Computed values

NaBa2CuThSe5 (Cm)
functional: r²SCAN+rVV10
net spin moment: 0.00 μ_B/atom

CsMnF4 (Pmma)
functional: r²SCAN+U
volume per atom: 16.6 Å³ per atom
experiment: CsMnF4 (P4/nmm): volume = 16.66 Å³/atom (diffraction)

LiClO4·3H2O (P6_3mc)
functional: r²SCAN
ε_∞ (r2SCAN): 2.27

InIrF6 (Fm-3m)
functional: r²SCAN
density: 5.21 g cm⁻³
signed distance to the hull of all other phases (positive above): 92 meV atom⁻¹
cohesive energy: 3.93 eV/atom